DFT results

spinel Si3N4, under 4 GPa / GGA-PBEsol / volume: 8 Å3/atom [measured: Si3N4 (P63/m) at ambient pressure: volume = 10.42 Å³/atom (diffraction)]
VS2 in P6_3/mmc / PBE+D3(BJ) / ρ_0λ averaged over transport directions: 20.36 10⁻¹⁶ Ω m² / in-plane ρλ product: 17.62 10⁻¹⁶ Ω m² / product of resistivity and electron mean free path along the c direction: 29.52 10⁻¹⁶ Ω m²